With LDA+SOC, we obtain for HgPt5Pd2 (space group I4/mmm) a calculated energy band gap of 0.00 eV. Calculations on V5Al (space group C2/m) (on the lattice of Cr5Al) with HSE06 yield a calculated energy band gap of 0.00 eV. As measured, WSe2 (P63/mmc) at ambient pressure has a band gap of 1.21 eV (indirect, bulk). Calculations on WSe2 (space group Pa-3) (at 8 GPa) with HSE06 yield a calculated energy band gap of 0.00 eV. As measured, Mg0.5Zn0.5O (alloy) has a band gap of 4.5 eV (film, metastable solid solution). With evGW@r²SCAN, we obtain for MgZnO2 (space group I-42d) (-0.75% biaxial strain in the (001) plane) a calculated energy band gap of 5.12 eV. With r2SCAN, we obtain for CoF3 (space group Pm-3m) a calculated energy band gap of 0.00 eV. Calculations on FeI3 (space group P-31m) with HSE06 yield a calculated energy band gap of 1.39 eV. With rev-vdW-DF2, we obtain for Ti2PdNiSi4 (space group Pm) a calculated energy band gap of 0.00 eV. With r²SCAN+rVV10, we obtain for PbWS2Se2 (space group C2/m) a calculated energy band gap of 0.00 eV. Calculations on TaTi2W3Al2 (space group C2) with PBEsol yield a calculated energy band gap of 0.00 eV. Calculations on SrPbHf2O6 (space group Pmma) (Pmma order with 33% unlike pairs) with PBE0 yield a calculated energy band gap of 5.38 eV. Calculations on Sn3Ge5Se8 (space group Cm) (Cm order with 75% unlike pairs) with sX-LDA yield a calculated energy band gap of 1.03 eV. In the lab, Li3TaO4 (alloy, Fm-3m) at ambient pressure shows a band gap of 4.65 eV. With LDA, we obtain for Li3TaO4 (space group Pmn21) (at 2.5 GPa) a calculated energy band gap of 3.79 eV.